DFT results

At the DFT (r2SCAN) level, a random mixed crystal of ZnSe0.491S0.509 in F-43m shows a volume of 21 Å³ per atom.

According to r²SCAN+U, SrCrP2O7 in P21/c has a volume of 13 Å³ per atom. Experimentally, SrCrP2O7 (P21/c) has a volume of 12.87 Å³/atom (293 K, diffraction).

At the DFT (r2SCAN) level, a random alloy of Cu2GeSe0.733S2.267 in Imm2 shows a volume of 19 Å³ per atom.

According to r²SCAN+rVV10, BiSb3Te6 in R-3m has a volume of 33 Å³ per atom.